* orthorhombic CsPbBr3 (space group Pnma): HSEsol volume 39.1 Å³ per atom [experiment: volume 39.66 Å³/atom (293 K, diffraction)]
* A15 Cr3Ga (space group Pm-3n): PBE0 volume 15.5 Å³ per atom [experiment: volume 12.58 Å³/atom (diffraction)]
* marcasite-type RuSb₂: DFT-r2SCAN volume 21.6 Å³ per atom [experiment: volume 21.05 Å³/atom (diffraction)]
* tetragonal barium neodymium zinc oxide BaNd₂ZnO₅ (space group I4/mcm): r2SCAN0 volume 14.5 Å³ per atom [experiment: volume 14.72 Å³/atom (diffraction)]